formula  symmetry  system  theory  remark  ΔHf [eV/atom]  experimental value
orthorhombic chromium monoboride  -  -  PET-OMat-S (machine-learned potential)  -  -0.53  formation enthalpy = -75.4 kJ/mol (orthorhombic)
LaPtCu2  R3m  -  PET-OMat-S (machine-learned potential)  -  -0.51  -
Y4CdPdAg2  P4/mmm  superlattice with a 1 + 1 repeat  TM  doubtful: it includes the strain energy of another functional's geometry  -0.40  -
VPt2Ga  P6_3/mmc  -  DFT-PBEsol  -  -0.43  -
Mn2CoNiSi2  Pmc2_1  superlattice with a 1 + 1 repeat  DFT (r2SCAN)  -  -0.50  -
ScAlTe2  P-3m1  superlattice with a 4 + 4 repeat  DFT (LDA)  -  -0.76  -
Y4Ru2Zn2BC  P4/mmm  superlattice with a 1 + 1 repeat  r²SCAN-L  doubtful: it includes the strain energy of another functional's geometry  -0.40  -
2H beta-CuCNS  -  -  DFT-PBEsol  -  0.14  -
Sr3Pb3N2Bi2  P-3m1  superlattice with a 2 + 2 repeat  PET-OMAD-S (machine-learned potential)  -  -0.38  -
ScGaN2  Pmc21  -  RPA@r²SCAN  doubtful: it includes the strain energy of another functional's geometry  -1.13  -
Ti2Al2N  R-3m  -  DFT-PBEsol  -  -0.97  -
NiPtO4  P-3m1  superlattice with a 4 + 4 repeat  rVV10  -  -0.65  -
rocksalt calcium oxide  Fm-3m  -  AM05  -  -3.07  formation enthalpy = -635 kJ/mol, or -3.29 eV/atom (298 K, Kubaschewski thermochemical tables)
HfTiZnN  P2/m  1 + 1 superlattice  WC  doubtful: it includes the strain energy of another functional's geometry  -1.17  -
BaSrNi2Zn2Si2Ge2  C222  superlattice with a 1 + 1 repeat  DFT-PBEsol  -  -0.43  -
BaSrAu2As2  P-6m2  superlattice with a 2 + 2 repeat  DFT (r2SCAN)  -  -1.08  -